compound, symmetry, system, theory, remark, result, experimental value
CdZn₃O₄, P4̄3m, -, DFT (PBEsol), -, Voigt–Reuss–Hill shear modulus 31.39 GPa; E_VRH 87.34 GPa; elastic stiffness c11 155.4 GPa; elastic stiffness c12 123.2 GPa; elastic stiffness c44 48.99 GPa, -
TiMo₃, Pm3̄n, -, EAM (force field), -, Voigt–Reuss–Hill shear modulus 110.3 GPa; E_VRH 284.7 GPa; elastic stiffness c11 417.9 GPa; elastic stiffness c12 131.7 GPa; elastic stiffness c44 92.53 GPa, -
α-Cr, -, -, PET-OMAD-S (machine-learned potential), -, Voigt–Reuss–Hill shear modulus 92.89 GPa; E_VRH 247.6 GPa; elastic stiffness c11 429.6 GPa; elastic stiffness c12 155.4 GPa; elastic stiffness c44 71.24 GPa; Poisson's ratio (Voigt–Reuss–Hill average) 0.333, "shear modulus = 115.4 GPa, Young's modulus = 279 GPa (293 K), C11 = 350 GPa (single crystal, 300 K), C12 = 67 GPa (bcc), C44 = 100 GPa (bcc, single crystal, 300 K, adiabatic), Poisson's ratio = 0.21 (293 K)"
Sc₄InAl₃N₈, C2/m, -, PET-OMat-S (machine-learned potential), -, Voigt–Reuss–Hill shear modulus 132.9 GPa; E_VRH 326.1 GPa, -
Mo₄Ag, I4/mmm, -, SevenNet-l3i5 (machine-learned potential), -, Voigt–Reuss–Hill shear modulus 37.72 GPa; E_VRH 104.3 GPa; elastic stiffness c11 205.6 GPa; elastic stiffness c12 138.5 GPa; elastic stiffness c13 119.5 GPa; elastic stiffness c33 177.0 GPa, -
beta-MgCl₂, P3̄m1, -, PBE+D4, -, Voigt–Reuss–Hill shear modulus 11.80 GPa; E_VRH 29.72 GPa; elastic stiffness c11 72.06 GPa; elastic stiffness c12 18.59 GPa; elastic stiffness c13 6.07 GPa, -
hexagonal CdSe, -, -, r²SCAN+D3(BJ), -, Voigt–Reuss–Hill shear modulus 14.35 GPa; E_VRH 39.52 GPa; elastic stiffness c11 73.73 GPa; elastic stiffness c12 46.74 GPa; elastic stiffness c13 39.60 GPa, "shear modulus = 15.3 GPa, Young's modulus = 50 GPa, C11 = 74.1 GPa, C12 = 45.2 GPa (single crystal, 298 K), C13 = 39.3 GPa (at room temperature, on a single crystal)"
As₂Se₃, C2/m, -, r²SCAN+D4, -, Voigt–Reuss–Hill shear modulus 19.68 GPa; E_VRH 47.41 GPa; Poisson's ratio (Voigt–Reuss–Hill average) 0.205, "As2Se3 (amorphous): shear modulus = 8 GPa, Poisson's ratio = 0.294 (298 K); As2Se3 (amorphous, glass): Young's modulus = 18.3 GPa"
open-framework Si (Si24), Cmcm, -, MACE-MPA-0 (machine-learned potential), -, Voigt–Reuss–Hill shear modulus 41.20 GPa; E_VRH 103.9 GPa; energy relative to the diamond cubic phase 102.6 meV atom⁻¹; Poisson's ratio (Voigt–Reuss–Hill average) 0.261; Vickers hardness predicted by an empirical model 6.221 GPa; aggregate compressional wave velocity VP 7.704 km/s, "Si (Fd-3m): shear modulus = 67 GPa (polycrystal, 298 K), Young's modulus = 160 GPa (298 K), longitudinal speed of sound = 8.929 km/s (298 K, quasi-isotropic); Si (diamond, Fd-3m): Knoop hardness = 1150 kgf/mm² (300 K); Si (phase not stated): Poisson's ratio = 0.22 (single crystal, listed for {111} silicon)"
MgLu2Al, Fm-3m, -, MACE-MPA-0 (machine-learned potential), -, Voigt–Reuss–Hill shear modulus 34.91 GPa; E_VRH 87.07 GPa; elastic stiffness c11 80.38 GPa; elastic stiffness c12 45.85 GPa; elastic stiffness c44 55.74 GPa; Poisson's ratio (Voigt–Reuss–Hill average) 0.247, -
Fe₂Co₂Pd₃Ni, P2/m, -, EAM (force field), -, Voigt–Reuss–Hill shear modulus 53.61 GPa; E_VRH 145.5 GPa; Poisson's ratio (Voigt–Reuss–Hill average) 0.357; aggregate compressional wave velocity VP 4.946 km/s; aggregate shear-wave velocity VS 2.332 km/s; θD from elastic constants 334.1 K, -
Ni₂GeSi, Pmc2₁, -, PET-OMat-S (machine-learned potential), -, Voigt–Reuss–Hill shear modulus 56.52 GPa; E_VRH 150.4 GPa, -
Ag₃AuCl₄, I4/mmm, -, GFN1-xTB (tight binding), doubtful: it relaxed to a cell whose proportions differ from the given one's by over 8%, Voigt–Reuss–Hill shear modulus 6.98 GPa; E_VRH 20.23 GPa; elastic stiffness c11 93.32 GPa; elastic stiffness c12 48.76 GPa; elastic stiffness c13 52.95 GPa, -
GaAl₂P₃, I4̄m2, -, PET-MAD-S 1.6 (machine-learned potential), -, Voigt–Reuss–Hill shear modulus 47.92 GPa; E_VRH 119.7 GPa; elastic stiffness c11 152.7 GPa; elastic stiffness c12 27.35 GPa; elastic stiffness c13 58.22 GPa; elastic stiffness c33 122.6 GPa, -
CrMnS₂, P4/mmm, -, SevenNet-l3i5 (machine-learned potential), -, Voigt–Reuss–Hill shear modulus 34.89 GPa; E_VRH 90.70 GPa; elastic stiffness c11 118.8 GPa; elastic stiffness c12 64.99 GPa; elastic stiffness c13 40.50 GPa; elastic stiffness c33 150.3 GPa, -
In₂CS, P3m1, -, PBE+D3(BJ), doubtful, Voigt–Reuss–Hill shear modulus 29.18 GPa; E_VRH 76.97 GPa; elastic stiffness c11 129.9 GPa; elastic stiffness c12 58.14 GPa; elastic stiffness c13 31.55 GPa; elastic stiffness c33 136.4 GPa, -
In₄P₂AsSb, P4̄2m, -, DFT (PBEsol), -, Voigt–Reuss–Hill shear modulus 25.75 GPa; E_VRH 66.97 GPa; elastic stiffness c11 78.33 GPa; elastic stiffness c12 44.62 GPa; elastic stiffness c13 44.39 GPa; elastic stiffness c33 80.02 GPa, -
Nb2WGe6, C222, -, PET-MAD-S 1.6 (machine-learned potential), -, Voigt–Reuss–Hill shear modulus 114.6 GPa; E_VRH 272.3 GPa, -
CdHgW₂O₈, P2, -, PET-OMAD-S (machine-learned potential), -, Voigt–Reuss–Hill shear modulus 27.33 GPa; E_VRH 76.14 GPa; Poisson's ratio (Voigt–Reuss–Hill average) 0.393; aggregate compressional wave velocity VP 4.208 km/s; aggregate shear-wave velocity VS 1.766 km/s; θD from elastic constants 254.4 K, -
SrMnSO₂, P4/mmm, -, PET-OMat-S (machine-learned potential), not the ground state, Voigt–Reuss–Hill shear modulus 38.16 GPa; E_VRH 98.40 GPa; elastic stiffness c11 156.1 GPa; elastic stiffness c12 93.73 GPa; elastic stiffness c13 23.79 GPa; elastic stiffness c33 128.6 GPa, -
Pd₃AgSn, R3m, -, PET-OMat-S (machine-learned potential), -, Voigt–Reuss–Hill shear modulus 12.48 GPa; E_VRH 35.95 GPa; Poisson's ratio (Voigt–Reuss–Hill average) 0.440; aggregate compressional wave velocity VP 3.377 km/s; aggregate shear-wave velocity VS 1.103 km/s; θD from elastic constants 143.5 K, -
L12 TiPt₃, -, -, SevenNet-0 (machine-learned potential), -, Voigt–Reuss–Hill shear modulus 57.15 GPa; E_VRH 158.6 GPa; elastic stiffness c11 299.8 GPa; elastic stiffness c12 202.3 GPa; elastic stiffness c44 63.58 GPa; Poisson's ratio (Voigt–Reuss–Hill average) 0.387, -
B2NP, P-6m2, -, GFN1-xTB (tight binding), doubtful: it relaxed to a cell whose proportions differ from the given one's by over 8%, Voigt–Reuss–Hill shear modulus 18.12 GPa; E_VRH 51.48 GPa; elastic stiffness c11 402.6 GPa; elastic stiffness c12 392.1 GPa; elastic stiffness c13 12.01 GPa; elastic stiffness c33 30.64 GPa, -
In₂BAs₃, P3m1, -, SevenNet-0 (machine-learned potential), -, Voigt–Reuss–Hill shear modulus 15.73 GPa; E_VRH 43.18 GPa; elastic stiffness c11 75.29 GPa; elastic stiffness c12 45.32 GPa; elastic stiffness c13 42.28 GPa; elastic stiffness c33 99.46 GPa, -
YScAlN₃, C2/m, -, PET-OMAD-S (machine-learned potential), -, Voigt–Reuss–Hill shear modulus 125.1 GPa; E_VRH 303.8 GPa; Poisson's ratio (Voigt–Reuss–Hill average) 0.214; aggregate compressional wave velocity VP 8.365 km/s; aggregate shear-wave velocity VS 5.045 km/s; θD from elastic constants 737.5 K, -
CaLiNiP₂, I4̄m2, -, MACE-MPA-0 (machine-learned potential), -, Voigt–Reuss–Hill shear modulus 57.30 GPa; E_VRH 139.0 GPa; elastic stiffness c11 167.6 GPa; elastic stiffness c12 19.50 GPa; elastic stiffness c13 48.52 GPa; elastic stiffness c33 160.0 GPa, -
Pb₂SnTiO₆, Fm3̄m, at 3 GPa, MACE-MPA-0 (machine-learned potential), -, Voigt–Reuss–Hill shear modulus 24.44 GPa; E_VRH 70.08 GPa; elastic stiffness c11 290.2 GPa; elastic stiffness c12 118.4 GPa; elastic stiffness c44 6.65 GPa, -
Al₅N₄As, I4̄, -, r2SCAN meta-GGA, -, Voigt–Reuss–Hill shear modulus 97.76 GPa; E_VRH 245.3 GPa; elastic stiffness c11 268.8 GPa; elastic stiffness c12 95.70 GPa; elastic stiffness c13 128.6 GPa, -
YSc₂AlN₄, I4/mmm, -, PET-OMat-S (machine-learned potential), -, Voigt–Reuss–Hill shear modulus 130.6 GPa; E_VRH 317.3 GPa; elastic stiffness c11 318.6 GPa; elastic stiffness c12 86.71 GPa; elastic stiffness c13 118.5 GPa; elastic stiffness c33 399.2 GPa, -
MgZnSn4O10, Amm2, -, rigid-ion Morse (force field), -, Voigt–Reuss–Hill shear modulus 70.71 GPa; E_VRH 183.0 GPa; Poisson's ratio (Voigt–Reuss–Hill average) 0.294; aggregate compressional wave velocity VP 6.454 km/s; aggregate shear-wave velocity VS 3.487 km/s; θD from elastic constants 493.7 K, -
wurtzite GaAs, -, -, PET-MAD-S 1.6 (machine-learned potential), -, Voigt–Reuss–Hill shear modulus 40.30 GPa; E_VRH 99.80 GPa; energy relative to zinc blende 11.54 meV atom⁻¹; Poisson's ratio (Voigt–Reuss–Hill average) 0.238; Vickers hardness predicted by an empirical model 6.085 GPa; aggregate compressional wave velocity VP 4.723 km/s, "GaAs (F-43m): shear modulus = 47 GPa (polycrystal, 298 K), Young's modulus = 118 GPa, Poisson's ratio = 0.25, Vickers hardness = 6.8 GPa (load 0.5 N, 295 K), longitudinal speed of sound = 5150 m/s"
NaTaO₃, R3c, -, MACE-MPA-0 (machine-learned potential), -, Voigt–Reuss–Hill shear modulus 72.29 GPa; E_VRH 182.0 GPa; elastic stiffness c11 245.6 GPa; elastic stiffness c12 65.54 GPa; elastic stiffness c13 76.14 GPa; elastic stiffness c33 207.3 GPa, -